Simulation summary

Crystal, Space group, System, Method, Remark, Result, experiment
O5SbTa, "C2/m, monoclinic", -, PBE+U, -, theoretical smallest direct gap 1.264 eV, -
ZnS, P63mc, +2% biaxial strain in the (0001) plane, PET-OMat-S (machine-learned potential), -, "energy relative to the unstrained cell 7.264 meV/atom; mean in-plane stress, positive in tension 2.799 GPa", -
Ge3SiC, R3m, -3% uniaxial strain along [0001], PET-OMat-S (machine-learned potential), -, "energy relative to the unstrained cell 9.599 meV/atom; uniaxial stress, positive in tension -5.543 GPa", -
GaSbSeTe2, -, sheet, DFT (r2SCAN), doubtful, electron affinity 5.12 eV, -
Cu3Ni3Sn2, "Pmm2, orthorhombic", "under uniaxial strain of +1% in the [001] direction, other dimensions fixed", DFT-PBEsol, -, theoretical band gap 0.00 eV, -
CuCoSeTe, -, sheet, DFT-PBE, doubtful, work function 4.63 eV, -
Nb2O8TaW, "P-1, triclinic", -2% [010] uniaxial strain, DFT-PBEsol, -, "density of states within about 0.4 eV of the Fermi level 0.419 states/eV per atom; energy relative to the unstrained cell 4.378 meV/atom; uniaxial stress, positive in tension -6.405 GPa", -
AgIrMoNb, "Pmm2, orthorhombic", -, DFT (LDA), -, density of states within about 0.2 eV of the Fermi level 0.764 states/eV per atom, -
BaPtAl, P-6m2, -, DFT-PBEsol, -, theoretical band gap 0.00 eV, -
CoNi, Pm-3m, -, DFT (r2SCAN), doubtful: it includes the strain energy of another functional's geometry, energy relative to the P2/m structure 130.8 meV/atom, -
barium tin tetrafluoride, "P21, monoclinic", -, HSEsol, -, theoretical band gap 5.01 eV, -
scandium orthoniobate, "I-4m2, tetragonal", -, revTPSS, doubtful: it includes the strain energy of another functional's geometry, formation energy -2.90 eV/atom, -
BiNiSc, "F-43m, cubic", using the ScNiSb cell parameters, DFT (r2SCAN), -, mean distance to the nearest neighbour 2.634 Å; mean distance from the Bi site to its 4 nearest neighbours 2.634 Å, -
SSeTeZn3, "P3m1, trigonal", -, DFT (r2SCAN), -, lowest optical phonon at the zone centre (negative if imaginary) 31.63 cm⁻¹, -
In2GaAlO6, Cm, -0.5% biaxial strain in the (100) plane, DFT-PBE, -, mean electron effective mass 0.23 m_e, -
GaAlP2, P3m1, -, GFN1-xTB (tight binding), -, volume 22.0 Å³/atom, -
PtPdTe2Se2, P3m1, -, DFT-PBEsol, -, formation energy -0.38 eV/atom, -
As2Ga2InSb, "Imm2, orthorhombic", (001)-plane biaxial strain: -1%, DFT (LDA), -, volume 25.5 Å³/atom, -
Ge3Ni4Si, "Pm, monoclinic", (100)-plane biaxial strain: -2.4%, MACE-MPA-0 (machine-learned potential), -, "energy relative to the unstrained cell 7.551 meV/atom; mean in-plane stress, positive in tension -3.845 GPa", -
ZnO, F-43m, +1% biaxial strain in the (111) plane, HSE06@PBE, -, theoretical smallest direct gap 2.291 eV, "unstrained ZnO (zinc blende, F-43m): band gap = 3.27 eV"
KCo4SbO7, Cmc21, -, PBE+U, -, net magnetic moment 0.00 μB/atom, -
fcc ruthenium metal, -, -, DFT-PBE, -, elastic constant C44 240.3 GPa; Poisson's ratio (Hill average) 0.249; longitudinal speed of sound in a polycrystal 6.722 km/s; transverse speed of sound in a polycrystal 3.885 km/s; elastic Debye temperature 535.4 K, "Ru (P63/mmc): Poisson's ratio = 0.245 (single crystal, Hill average of measured single-crystal constants), longitudinal speed of sound = 6.75 km/s (single crystal), Debye temperature = 600 K (0 K); Ru (hcp, P63/mmc): transverse speed of sound = 3740 m/s"
O6PbSn2Sr, "P4/mmm, tetragonal", -, optB88-vdW, -, theoretical band gap 0.46 eV, -
CCrN2Ti2, "P3m1, trigonal", -, MACE-MPA-0 (machine-learned potential), without LO-TO splitting, highest zone-center phonon frequency 579 cm-1, -